DFT results

1. zinc-blende CdSe [F-43m], +1% biaxial strain in the (001) plane: DFT (PBE) me* 0.06 m_0 [measured: CdSe (F-43m): electron mass = 0.119 m_e (film, doped, 10.5 nm, 4.2 K, cyclotron resonance)]